DFT (PBE) run on InAlPAs (R3m) finished: calculated smallest direct gap = 0.630 eV
HSE06@PBE run on SrS (Fm-3m), lattice parameters set to CaS values finished: calculated smallest direct gap = 3.501 eV [measured: unstrained SrS (NaCl type, Fm-3m): smallest direct gap = 4.83 eV (single crystal, 2 K, direct gap at X point)]
GLLB-SC run on WMoS4, sheet, +1.5% biaxial strain in its plane finished: calculated smallest direct gap = 2.289 eV
HSE06@PBE run on B20 RuGe (P213), at 2 gigapascals (remark: doubtful: the step to a band edge, which was taken from another method's bands, may not hold here) finished: calculated smallest direct gap = 0.350 eV [measured: RuGe (B20 cubic, P213) at ambient pressure: band gap = 0.15 eV (ceramic, electrical resistivity)]